DFT results

Compound & Space group & System & experimental value & Functional & Bulk modulus B_0 [GPa] \\
\hline
ordered Hg0.5Zn0.5S & #156 & - & - & PBE+D3(BJ) & 64 \\
BaAl2SnO6 & P4/mmm & - & - & MACE-MPA-0 (machine-learned potential) & 164 \\
ordered GaP0.5As0.5 & #160 & keeping the In2PAs lattice & - & DFT (LDA) & 22 \\
CrPbO4 & #65 & - & CrPbO4 (P21/c): bulk modulus = 57 GPa (powder, 295 K, X-ray diffraction in a diamond cell) & MACE-MPA-0 (machine-learned potential) & 145 \\
ZrO2 (zirconium(IV) oxide) & #137 & - & ZrO2 (P21/c): bulk modulus = 187 GPa (single crystal, average of single-crystal elastic constants from Brillouin scattering) & PET-OMat-S+D3(BJ) (machine-learned potential) & 180 \\
TiAlN2 & #123 & - & - & DFT-PBEsol & 274 \\
fluorite-type Al2Cu & - & - & Al2Cu (I4/mcm): bulk modulus = 117 GPa (powder, equation of state fit) & optB86b-vdW & 98 \\
α-germanium(II) selenide & #62 & - & bulk modulus = 37.9 GPa & DFT (LDA) & 45 \\
ordered Si0.5Sn0.5 & #186 & - & - & GFN1-xTB (tight binding) & 63 \\
CuZnO2 & #123 & - & - & MACE-MPA-0 (machine-learned potential) & 181 \\
HgAlW2O8 & C2/c & - & - & PET-MAD-S 1.6 (machine-learned potential) & 82 \\
TiS2 (titanium disulphide) & #164 & - & bulk modulus = 45.9 GPa & DFT (LDA) & 52 \\
MnFePt & #156 & - & - & SevenNet-0 (machine-learned potential) & 251 \\
Si3As4 & #215 & - & - & DFT (LDA) & 64 \\
PdNi3Si4 & Pm & - & - & PET-OMat-S (machine-learned potential) & 158 \\
Ga3Al3As5Sb & #156 & - & - & PET-OMat-S (machine-learned potential) & 59 \\